First-principles data

With r2SCAN, we obtain for hexagonal LaInAl in P-6m2, #187 an E_f of -0.59 eV/atom.
Calculations on Sr3Rh2Zn4 in C2/m with r2SCAN yield an E_f of -0.33 eV/atom.
Calculations on Bi3TiNbO9 in P21 with r2SCAN yield an E_f of -2.19 eV/atom.
Calculations on rhombohedral CrTi3S6 in R-3, #148 with r2SCAN yield an E_f of -1.49 eV/atom.
Calculations on monoclinic Pa2SeBr8 in C2/m, #12 with r²SCAN+rVV10 yield an E_f of -1.49 eV/atom.
With r²SCAN+rVV10, we obtain for monoclinic Y6SnAs2Te3 in C2/m, #12 an E_f of -1.61 eV/atom.
With r2SCAN, we obtain for orthorhombic Dy3Fe2Si3 in Cmcm, #63 an E_f of -0.65 eV/atom.
Calculations on monoclinic CsTl2CeCl6 in P21/c, #14 with r²SCAN+U yield an E_f of -2.01 eV/atom.
Calculations on monoclinic La2NiGaO6 in C2/m, #12 with r²SCAN+U yield an E_f of -2.74 eV/atom.
With r2SCAN, we obtain for rhombohedral Ca14Si19 in R-3c, #167 an E_f of -0.53 eV/atom. Experiment gives it a formation enthalpy of -1465 kJ/mol (powder, 298 K, Knudsen effusion mass spectrometry and microbalance).
Calculations on Dy3Ga5O12 garnet with r2SCAN yield an E_f of -2.84 eV/atom.
Calculations on monoclinic BiI2Cl in C2/m, #12 with r²SCAN+rVV10 yield an E_f of -0.73 eV/atom.
With r²SCAN+rVV10, we obtain for Mg2CdBr6 in P-31m an E_f of -1.49 eV/atom.
Calculations on rhombohedral Y2Co3Ni in R-3m, #166 with r2SCAN yield an E_f of -0.18 eV/atom.
With r2SCAN, we obtain for monoclinic SrAgCdF6 in C2, #5 an E_f of -2.60 eV/atom.
Calculations on hexagonal Y3Mg3AgAu2 in P-62m, #189 with r2SCAN yield an E_f of -0.59 eV/atom.